triclinic C13H14BrNO2S2 (P-1, #2) was studied in r2SCAN+rVV10 shifted to the HSE06 gap, where its index of refraction at 589 nm along a principal axis tilted 53° from b equals 1.73, its refractive index n for 589 nm light polarised at 19° to the c axis equals 1.98 and its refractive index at 589 nm in a direction 19° from the a axis equals 2.08.
Within r2SCAN+rVV10 shifted to the HSE06 gap, tetragonal Ca8As5Br (I-4, #82) is found to have an ordinary refractive index at 589 nm of 3.30 and an index of refraction for c-polarized light (589 nm) of 3.39.
monoclinic SrLiKCl4 (P21/m, #11) was studied in r2SCAN+rVV10 shifted to the HSE06 gap, where its refractive index for 589 nm light polarised parallel to the b-axis equals 1.65, its refractive index at 589 nm nearly parallel to a* equals 1.66 and its refractive index n for 589 nm light polarised at 9° to the c axis equals 1.67.
Within r2SCAN shifted to the HSE06 gap + SOC, tetragonal Au3Rb2Fr (P4/mmm, #123) is found to have an ordinary refractive index at 589 nm of 3.18 and an index of refraction for c-polarized light (589 nm) of 3.20.
Within r2SCAN shifted to the HSE06 gap + SOC, orthorhombic YbCO3 (Pmmn, #59) is found to have a refractive index at 589 nm for light polarized along a of 2.11, a refractive index for 589 nm light polarised parallel to the b-axis of 2.24 and an index of refraction for c-polarized light (589 nm) of 2.24.
Within r2SCAN+U shifted to the HSE06 gap, tetragonal ZnMnSe2O8 (I-4m2, #119) is found to have an ordinary refractive index at 589 nm of 1.87 and an index of refraction for c-polarized light (589 nm) of 1.98.
Within r2SCAN shifted to the HSE06 gap, monoclinic Sc2YNa3S6 (C2/m, #12) is found to have a refractive index along c* at a wavelength of 589 nm of 2.29, a refractive index for 589 nm light polarised parallel to the b-axis of 2.47 and a refractive index at 589 nm for light polarized along a of 2.47.
monoclinic ZrAuKS3 (P21/m, #11) was studied in r2SCAN shifted to the HSE06 gap, where its refractive index for 589 nm light polarised parallel to the b-axis equals 2.67, its refractive index at 589 nm in a direction 36° from the a axis equals 2.82 and its refractive index n for 589 nm light polarised at 17° to the c axis equals 2.91.
When AlScMgO4 (R-3m) is measured, the refractive index is 1.7489 (at 1690 nm, along c, Mueller-matrix ellipsometry). When AlScMgO4 (YbFe2O4 type, R-3m) is measured, the refractive index is 1.8237 (single crystal, at 900 nm, in the basal plane, variable angle spectroscopic ellipsometry). orthorhombic AlScMgO4 (Imma, #74) was studied in r2SCAN shifted to the HSE06 gap, where its refractive index at 589 nm for light polarized along a equals 1.80, its refractive index for 589 nm light polarised parallel to the b-axis equals 1.82 and its index of refraction for c-polarized light (589 nm) equals 1.83.
Within r2SCAN+rVV10 shifted to the HSE06 gap, orthorhombic ScAgBaSe3 (Cmcm, #63) is found to have a refractive index at 589 nm for light polarized along a of 3.06, a refractive index for 589 nm light polarised parallel to the b-axis of 2.88 and an index of refraction for c-polarized light (589 nm) of 3.07.
Within r2SCAN shifted to the HSE06 gap, trigonal KCaBe2B2O6F (P-31c, #163) is found to have an ordinary refractive index at 589 nm of 1.61 and an index of refraction for c-polarized light (589 nm) of 1.57.
monoclinic U2CeNa3Se6 (C2/m, #12) was studied in r2SCAN+rVV10 shifted to the HSE06 gap, where its index of refraction at 589 nm along a principal axis tilted 32° from b equals 1.94, its refractive index at 589 nm in a direction 32° from the a axis equals 1.96 and its refractive index along c* at a wavelength of 589 nm equals 2.39.